Calculated properties

Formula & Symmetry & expt. & Functional & Volume per atom [Å³/atom] \\
\hline
CuBe$_2$GaS$_4$ & #82 & - & HSE06 & 16 \\
YMg$_9$ & #187 & - & r²SCAN & 24 \\
Li2CuP & F-43m & Li2CuP (P-3m1): volume = 13.68 Å³/atom (diffraction) & r²SCAN+rVV10 & 12 \\
La$_2$YTa$_3$O$_{12}$ & #15 & - & r²SCAN & 13 \\
CdP$_2$ & #20 & CdP2 (Pna21): volume = 23.07 Å³/atom (diffraction) & HSEsol & 23 \\
Ta$_3$N & #71 & - & rev-vdW-DF2 & 15 \\
PbP$_2$N$_4$ & #40 & - & r²SCAN & 12 \\
BeSe & #194 & - & r²SCAN+rVV10 & 15 \\